* LaMnAsSe (P4/nmm): DFT (r2SCAN) formation energy -1.37 eV atom⁻¹
* double perovskite lanthanum nickel manganese oxide (P2_1/c): B3LYP formation energy -2.81 eV atom⁻¹
* UO3 (Pm-3m): r2SCAN+U formation energy -3.13 eV atom⁻¹ [observed: formation enthalpy -3.133 eV/atom (298.15 K, evaluated calorimetric data)]
* K2BaPtSe5 (P2_1/m): r2SCAN+rVV10 formation energy -1.12 eV atom⁻¹